According to HSE06@PBE, KI in Fm-3m has a theoretical largest gap near E<sub>F</sub> of 4.953 eV and a theoretical E<sub>gap</sub> (HOMO-LUMO) of 4.953 eV. Experimentally, it has a band gap of 6.3 eV (rocksalt, 80 K, direct, Γ15(3/2)-Γ1 interband threshold, optical absorption). According to PBE0@PBE, N-phase NaNbO<sub>3</sub> has a theoretical largest gap near E<sub>F</sub> of 5.326 eV and a theoretical E<sub>gap</sub> (HOMO-LUMO) of 5.326 eV. In experiments on NaNbO3 (Pbcm), the band gap is 3.4 eV (photoconductivity). At the r²SCAN0 level, In<sub>2</sub>Ga<sub>3</sub>N<sub>5</sub> in R3m shows a theoretical largest gap near E<sub>F</sub> of 2.139 eV and a theoretical E<sub>gap</sub> (HOMO-LUMO) of 2.139 eV. Experiment gives In2Ga3N5 (alloy, P63mc) a band gap of 2.05 eV (film, optical transmission). At the r2SCAN level, Ba replacing Cs (Ba<sub>Cs</sub>) (15-fold site) in Cs<sub>4</sub>Au<sub>6</sub>S<sub>5</sub> in P31m (Ba doping level: 25%) shows a theoretical largest gap near E<sub>F</sub> of 2.501 eV and a theoretical E<sub>gap</sub> (HOMO-LUMO) of 0.000 eV. According to PBEsol, MgZnSe<sub>2</sub> in P3m1 (with -0.8% equibiaxial strain applied parallel to (0001)) has a theoretical largest gap near E<sub>F</sub> of 1.593 eV and a theoretical E<sub>gap</sub> (HOMO-LUMO) of 1.593 eV. According to PBEsol, a neutral Al antisite on the In site (Al<sub>In</sub>) in InAlO<sub>3</sub> in R32 (40 atoms/cell) has a theoretical largest gap near E<sub>F</sub> of 2.454 eV and a theoretical E<sub>gap</sub> (HOMO-LUMO) of 2.454 eV. At the RPBE level, a neutral O vacancy (next to 1 Ge and 2 Si) in SnGeSi2O8 in Cmmm (24-atom cell) shows a theoretical largest gap near E<sub>F</sub> of 2.434 eV and a theoretical E<sub>gap</sub> (HOMO-LUMO) of 2.434 eV. According to HSE06@PBE, a neutral Se-on-S antisite (site 6 of 7) in W2Mo2S7Se in Pm (24-atom cell) has a theoretical largest gap near E<sub>F</sub> of 1.275 eV and a theoretical E<sub>gap</sub> (HOMO-LUMO) of 1.275 eV. According to HSE06@PBE, Ca<sub>4</sub>PSbO in I4mm has a theoretical largest gap near E<sub>F</sub> of 1.966 eV and a theoretical E<sub>gap</sub> (HOMO-LUMO) of 1.966 eV. According to HSE06@PBE, In<sub>4</sub>GaAlN<sub>6</sub> in P3m1 has a theoretical largest gap near E<sub>F</sub> of 1.262 eV and a theoretical E<sub>gap</sub> (HOMO-LUMO) of 1.262 eV. At the r2SCAN level, a neutral As-on-Ga antisite (site 2 of 2) in Ga2Al3As5 in Cm (30-atom cell) shows a theoretical largest gap near E<sub>F</sub> of 0.506 eV and a theoretical E<sub>gap</sub> (HOMO-LUMO) of 0.506 eV. At the B3LYP level, LaYO<sub>3</sub> in P-3m1 shows a theoretical largest gap near E<sub>F</sub> of 5.888 eV and a theoretical E<sub>gap</sub> (HOMO-LUMO) of 5.888 eV.